Simulation summary

| Formula | Symmetry | Functional | Result | experimental value |
|---|---|---|---|---|
| Si<sub>4</sub>H<sub>9</sub>Cl<sub>5</sub> | P1 | r²SCAN+D4 | volume 19.1 Å³ per atom | - |
| CuPt<sub>2</sub>Si | Fm-3m | r2SCAN | volume 13.5 Å³ per atom | - |
| Co2RhPt | P4/mmm | r2SCAN | volume 13.1 Å³ per atom | - |
| GeSiC<sub>2</sub> | I-42d | r2SCAN | density 4.67 g/cm³; energy above competing phases 183 meV/atom; cohesive energy 5.91 eV/atom | - |
| Cu<sub>2</sub>CaSrP<sub>2</sub> | P6<sub>3</sub>/mmc | HSE06 | magnetic moment 0.00 μB per atom | - |
| CsMnTe2 | I-42d | PBE | magnetic moment 0.00 μB per atom | - |
| Ag5Cu3S4 | C2/m | r²SCANh | calculated band gap 1.73 eV | - |
| magnesium tellurite | R3c | HSE06 | calculated least direct gap 2.75 eV | - |
| Gd<sub>3</sub>BaO<sub>4</sub>N | Cmc2<sub>1</sub> | PBE | volume 16.5 Å³ per atom | - |
| Co<sub>17</sub>Lu<sub>2</sub> | R-3m | r2SCAN | density 9.60 g/cm³; energy above competing phases -5 meV/atom; cohesive energy 4.77 eV/atom; states at Fermi level 0.84 per eV per atom | Co17Lu2 (Th2Ni17 type, P63/mmc): density = 9.41 g/cm³ |
| Lu2Ni3B6 | Cmmm | r2SCAN | density 8.87 g/cm³; energy above competing phases -34 meV/atom; cohesive energy 6.06 eV/atom; states at Fermi level 0.35 per eV per atom | - |
| defect chalcopyrite zinc aluminum selenide | - | HSE06 | volume 24.4 Å³ per atom | volume = 23.58 Å³/atom (diffraction) |